Calculated properties

Within PBE, Mn₂ZnTe₄ (Fd3̄m) (biaxially strained by +1.6% in the (110) plane, cell otherwise fixed) is found to have a net spin moment of 1.13 μB/atom.
Ge₂ZrSnO₆ (P4/mmm) was studied in LDA, where its elastic tensor component C33 equals 344.0 GPa and its elastic tensor component C44 equals 52.33 GPa.
In₂CH₂ (I4̄m2) (in the Y₂CH₂ lattice) was studied in LDA, where its calculated electronic band gap equals 0.72 eV.
HfWN2 (P-6m2) was studied in PBE, where its lowest q = 0 optical phonon frequency ν_opt (minus sign if imaginary) equals 93.76 cm-1.
cubic K2SnCl6 (Fm-3m) was studied in HSE06, where its calculated electronic band gap equals 3.77 eV.
Na₃Cl₂F (I4/mmm) was studied in PBEsol, where its lowest q = 0 optical phonon frequency ν_opt (minus sign if imaginary) equals -99.14 cm-1, its average ε_∞ equals 2.368, its directionally averaged long-wavelength refractive index equals 1.539 and its extraordinary minus ordinary refractive index equals -0.019.
Ti₂SnPb₃O₉ (P3̄m1) was studied in SevenNet-l3i5 (machine-learned potential), where its K_0 equals 121 GPa.
double perovskite ReLiBa₂O₆ (Fm3̄m) was studied in LDA, where its calculated electronic band gap equals 1.81 eV.
Within PBEsol, CdPbTe₂ (P4̄m2) is found to have a volume of 40.1 Å3/atom.
TaTiGaO₆ (P4₂nm) (pressurized to 7.5 GPa) was studied in PBEsol, where its volume equals 10.4 Å3/atom.
HfSn2N4 (Pm) (on the lattice of GeSn2N4) was studied in PBEsol, where its calculated min. direct gap equals 1.007 eV.
Experiment gives GeO2 (P42/mnm) a volume of 9.20 Å³/atom (diffraction). germanium dioxide (I4₁/amd) was studied in PBE, where its volume equals 10.9 Å3/atom.